{"formula": "D022 VPt3", "sg": "I4/mmm", "case": "+1.5% uniaxial strain along [110]", "xc": "hybrid DFT (HSE06)", "magnetic moment [μ_B/atom]": 0.30, "experimental value": "unstrained VPt3 (I4/mmm): saturation moment per atom 0.025 μB (4.2 K, high-field magnetization to 150 kOe)"}